monoclinic Cd1 La2 O6 Zr1 in P2_1/c | HSE06 hybrid DFT | calculated least direct gap: 5.58 eV
BaMn2GeAs in P4/mmm | r2SCAN meta-GGA | largest atomic moment: 3.92 μB | magnetisation: 0.00 T | size of the spin polarisation at Fermi level: 0.0 % | lead of parallel spins over the best other order: -213 meV per magnetic atom
Ta7WBTe in Cmcm | r2SCAN+rVV10 | volume: 17.3 Å³ per atom
orthorhombic Ga1 Na1 Sn2 in C222_1 | r2SCAN meta-GGA | density: 5.10 g/cm³ | energy above competing phases: -46 meV/atom | cohesive energy: 2.82 eV/atom
CaSiB3 in Cmmm | r2SCAN meta-GGA | volume: 12.9 Å³ per atom
PaPtGe in P63/mmc | r2SCAN meta-GGA | formation energy: -0.93 eV per atom
monoclinic Al1 Fe1 H1 O4 in C2/m | r2SCAN+rVV10 | volume: 8.1 Å³ per atom
rhombohedral Li3 Mo3 O8 in R3m | r2SCAN meta-GGA | calculated band gap: 0.57 eV
alpha-Co2Si | DFT (PBE) | largest atomic moment: 0.43 μB | magnetisation: 0.22 T | size of the spin polarisation at Fermi level: 4 % | lead of parallel spins over the best other order: 5 meV per magnetic atom
tetragonal K1 Nd1 Te4 in P4/nbm | r2SCAN+rVV10 | formation energy: -1.14 eV per atom
β-Li3PO4 in Pmn21 | HSE06 hybrid DFT | calculated least direct gap: 8.12 eV [observed: Li3PO4 (Pnma): optical gap = 8.37 eV (single crystal, 78 K, optical absorption edge at K = 100 cm-1)]
weissbergite (TlSbS2) in P-1 | r2SCAN meta-GGA | calculated band gap: 1.58 eV [observed: band gap = 1.54 eV (300 K, indirect, electroabsorption)]